Simulation summary

DFT (r2SCAN) run on stannite Cu2GeS4Zn, under +4.5% shear between [001] and [100] finished: theoretical lowest direct bandgap = 0.766 eV; vs experimental value: unstrained Cu2GeS4Zn (stannite, I-42m): band gap = 2.25 eV (300 K, direct)
evGW@r²SCAN run on La4Ti3O12 (R-3), -0.8% biaxial strain in the (0001) plane finished: theoretical lowest direct bandgap = 5.728 eV; vs experimental value: La4Ti3O12 (R-3): optical gap = 3.9 eV (at an unstated temperature, from a diffuse-reflectance Tauc plot, on a powder)
HSE06+D3 run on CO2 (#136), at a pressure of 4 GPa (remark: doubtful: two programs disagree under rVV10) finished: theoretical lowest direct bandgap = 9.255 eV
SCAN+rVV10 run on Kr (#229) finished: theoretical lowest direct bandgap = 7.974 eV; vs experimental value: Kr (solid, Fm-3m): band gap = 11.7 eV (from Wannier series limit, n=2 and 3 lines, optical exciton series)
hybrid DFT (HSE06) run on Zr2Sn2S7Se (Cm) finished: theoretical lowest direct bandgap = 1.070 eV
DFT (PBEsol) run on CuAu-ordered GaInP2 finished: theoretical lowest direct bandgap = 0.906 eV; vs experimental value: Ga0.5In0.5P (alloy, F-43m): band gap = 1.85 eV (direct)
PBEsol+D3(BJ) run on Al4GaN5 (#82), ε_[110] = +2%, uniaxial finished: theoretical lowest direct bandgap = 3.566 eV
GLLB-SC run on AsB2P (#122) finished: theoretical lowest direct bandgap = 1.915 eV
WC run on orthorhombic-II HfO2, (001)-plane biaxial strain: +3%, cell clamped out of plane finished: theoretical lowest direct bandgap = 3.373 eV; vs experimental value: unstrained HfO2 (phase not stated): smallest direct gap = 5.9 eV
TASK run on C4H6O2Se2 (#2) finished: theoretical lowest direct bandgap = 2.523 eV
DD-RSH-CAM run on C14H4Br10 (P-1) finished: theoretical lowest direct bandgap = 5.297 eV
r²SCAN+D3(BJ)-ATM run on C6Cl2N2S4 (#14), at a pressure of 6 GPa finished: theoretical lowest direct bandgap = 0.730 eV
DFT (r2SCAN) run on Cd3MgO4 (#47), -1.5% (001) biaxial strain finished: theoretical lowest direct bandgap = 0.579 eV
GW (G0W0@r²SCAN) run on ClNO (#62) finished: theoretical lowest direct bandgap = 3.105 eV
optB88-vdW run on LiLu2NbO6 (#14), +1.6% (010) biaxial strain finished: theoretical lowest direct bandgap = 3.710 eV
DSH run on C10H12P2O4 (#2) finished: theoretical lowest direct bandgap = 6.403 eV